Calculated properties

Within GGA-PBEsol, Nb5Rh in Cmmm is found to have an elastic shear modulus of 67 GPa and a tensile modulus of 182 GPa. Within TASK, BaZrN2 in P4/nmm is found to have a calculated E_g of 1.9 eV. Experimentally, it has a band gap of 1.97 eV (polycrystal, optical absorption edge). Within Boltzmann equation in r2SCAN, Zn2SnO4 in Pnma, #62 is found to have an off-diagonal share of the lattice thermal conductivity at room temperature from r2SCAN Boltzmann transport of 3.58 %, a κ_L,max/κ_L,min (r2SCAN, 300 K) of 1.73, a lattice thermal conductivity along the least conductive direction at room temperature (r2SCAN) of 4.38 W m-1 K-1, an average frequency-normalised phonon broadening at room temperature at the r2SCAN level of 1.3 % and a mean κ_lat at room temperature obtained by solving the phonon Boltzmann equation with r2SCAN force constants of 6.21 W m-1 K-1. Hf2Cr2C3 in C2/m was studied in r²SCAN, where its density ρ equals 10.00 g/cm^3, its energy above the convex hull of competing phases equals 56 meV atom⁻¹, its E_coh equals 6.64 eV atom⁻¹ and its DOS at E_F equals 0.35 per eV per atom. Within r²SCAN, NbMnSi in P-62m is found to have an incompressibility of 158 GPa. Zr6PtSb2 in P-62m was studied in r2SCAN, with independent particles, where its film extinction coefficient at 365 nm equals 2.31 and its film n at 365 nm equals 2.59. HfIrSi in Pnma, #62 was studied in isotropic Eliashberg theory in r2SCAN, where its r2SCAN-based critical temperature within the isotropic Migdal–Eliashberg formalism equals 6.7 K. In experiments on HfIrSi (Pnma), the superconducting temperature is 3.5 K (C37 (Co2Si type)). The (310) surface of Na2PdP in Cmcm, #63 was studied in r2SCAN+rVV10, where its surface formation energy equals 0.7 J m⁻². Within r²SCAN, KSi2N3 in Cmc2_1, #36 is found to have a volume per atom of 11 Å3/atom. Within r²SCAN, Rb4BaOF4 in I4/m, #87 is found to have a calculated direct band gap of 0.62 eV. Within r2SCAN+rVV10, from the Fermi surface, 1T'-TaTe2 is found to have an average unscreened plasma frequency of 2.29 eV. Measurements on TaTe2 (C2/m) find a plasma energy of 2.83 eV (in the basal plane, 300 K, ab-plane reflectance). Sc3Se4 in R3m, #160 was studied in vdW-DF-cx, where its volume per atom equals 23 Å3/atom. La3MoO6 in R-3, #148 was studied in r2SCAN+U (remark: without LO-TO splitting), where its highest-frequency Γ mode without LO–TO splitting equals 565 cm^-1. Within r²SCAN, Ca2GeS4 in Pnma is found to have an incompressibility of 45 GPa. Within r²SCAN, Ti3O in R-3c, #167 (non-spin-polarized) is found to have an incompressibility of 164 GPa. The (110) surface of Rb2As3 in Fmmm, #69 was studied in r²SCAN, where its surface formation energy equals 0.2 J m⁻². Within r2SCAN+rVV10, Cs2MnTe2 in Ibam, #72 is found to have a volume per atom of 43 Å3/atom. As measured, it has a volume of 43.20 Å³/atom (diffraction). Within r2SCAN+rVV10, As2Te2Se in R-3m, #166 is found to have an elastic shear modulus of 23 GPa and a tensile modulus of 57 GPa. CsCl-type RuAl was studied in r²SCAN, where its E_form equals -0.7 eV atom⁻¹. Measurements on it find a formation enthalpy of -124.1 kJ/mol, or -0.6431 eV/atom (powder, direct synthesis calorimetry). Ga2GeO4 in Ama2, #40 was studied in TASK, where its calculated TASK band gap indirectness (E_dir − E_g) equals 0.07 eV. Within GGA-PBEsol, YCo2B2C in I4/mmm is found to have a volume per atom of 10 Å3/atom. Within derived from AMSET without the carriers' screening of phonons (r2SCAN's bands fitted to HSE06's, with spin-orbit coupling), and from the phonons' Boltzmann equation (r2SCAN), orthorhombic MgSiN2 is found to have a figure of merit zT at 600 K and optimal hole doping, with κ_l scaled from its 300 K value of 0.0131. The (100) surface of MgB4 in Pnma, #62 was studied in DFT-LDA, where its surface formation energy equals 2.2 J m⁻². Within r2SCAN+rVV10, the (112) surface of BiOS in I4/mmm is found to have a surface formation energy of 0.7 J m⁻².